First-principles data

According to r2SCAN+rVV10, Y₂PtP₂S in Pmm2, no. 25 (no spin) has a ρ_calc of 6.65 g/cm³, a cohesive energy (E_coh) of 5.72 eV per atom and a density of states at the Fermi level of 0.292 per eV per atom.

At the r²SCAN level, V₉Ni₂Si in P-3c1, no. 165 shows a B0 of 212 GPa.

According to r²SCAN, a NbCrSn₄(111) slab in F222, no. 22 has a surface formation energy of 0.89 J/m^2.

At the r²SCAN level, CaAuGaO₄ in Pna2₁, no. 33 shows a ρ_calc of 6.94 g/cm³, an energy relative to the most stable decomposition products of 57 meV atom⁻¹ and a cohesive energy (E_coh) of 4.61 eV per atom.

According to r²SCAN, Co₄Ni in P2₁3, no. 198 has a ΔHf of 0.06 eV per atom.

According to r²SCAN, MgSi₃ in P2₁/m, no. 11 has a ρ_calc of 2.21 g/cm³, an energy relative to the most stable decomposition products of 73 meV atom⁻¹, a cohesive energy (E_coh) of 3.93 eV per atom and a density of states at the Fermi level of 0.04 per eV per atom.

At the r2SCAN+rVV10 level, NaGa₄PbSb₃ in P-43m, no. 215 shows a calculated band-gap energy of 0.00 eV.

At the r2SCAN+U level, CaCuO₂ in C2, no. 5 shows a B0 of 90 GPa. Measurements on CaCuO2 (P4/mmm) find a bulk modulus of 96 GPa.

According to r2SCAN+U, T′-Nd₂CuO₄ in I4/mmm, no. 139 has an atomic volume of 13.7 A^3/atom. In the lab, it shows a volume of 13.45 Å³/atom (20 K, diffraction).

According to r²SCAN, a ThC(131) slab in Cmcm, no. 63 has a surface formation energy of 1.01 J/m^2.

According to r²SCAN, CoRuSi2 in P21 has a B0 of 221 GPa.

At the r²SCAN level, Sc2Ta3Ir5 in P21/m shows a ΔHf of -0.82 eV per atom.

According to PBEsol, MnFe₂NiAl₂ in Amm2, no. 38 has a shear modulus of elasticity of 77 GPa and a Young's modulus (Y) of 203 GPa.

At the r2SCAN+rVV10 level, Na₃VH₆ in P2₁/c, no. 14 shows a calculated Eg^dir of 0.96 eV.

According to r2SCAN+U, Mg₃V₄(PO₄)₆ in P-1, no. 2 has a ΔHf of -2.71 eV per atom.

According to r²SCAN, AgInS₂ in R3m, no. 160 has an atomic volume of 21.9 A^3/atom. Experimentally, AgInS2 (R-3m) has a volume of 19.76 Å³/atom (diffraction).

At the r2SCAN+rVV10 level, WBi in Pmma, no. 51 shows a magnetic moment of 0.00 Bohr magnetons per atom.

According to r2SCAN+U, TiV₃O₈ in P1, no. 1 has a ρ_calc of 3.92 g/cm³ and an energy relative to the most stable decomposition products of 19 meV atom⁻¹.

At the PBEsol+DMFT at 600 K level, BeMnO₂ in P3₁21, no. 152 shows a minimum of the magnetic-ion character at the VBM and at the CBM (DMFT, 0 if gapless or if the gap is set by a wide band) of 0.00 %.

At the r2SCAN linear response, Monte Carlo level, YRuO₄ in P2₁/c, no. 14 shows a T_N (linear response) of 229 K.

According to r²SCAN, Sn5Si in C2/m has a ρ_calc of 5.32 g/cm³, an energy relative to the most stable decomposition products of 65 meV atom⁻¹, a cohesive energy (E_coh) of 3.43 eV per atom and a density of states at the Fermi level of 0.01 per eV per atom.

At the r²SCAN level, Th₂MnCoC₂H₂ in P4₂/mnm, no. 136 shows a maximum local magnetic moment of 1.79 Bohr magnetons.

According to r2SCAN+rVV10, CuSnOF7 in P21/c (remark: the magnetic order is undecided) has a maximum local magnetic moment of 1.12 Bohr magnetons, a magnetisation μ0M of 0.07 T, a spin polarization ratio at the Fermi energy (absolute value) of 81 % and a magnetic energy difference ΔE = E_other − EFM (lowest-energy other order) of -45 meV per magnetic atom.

At the r²SCAN level, PtAlNbO₆ in P-1, no. 2 shows a ρ_calc of 7.38 g/cm³, an energy relative to the most stable decomposition products of 15 meV atom⁻¹ and a cohesive energy (E_coh) of 5.89 eV per atom.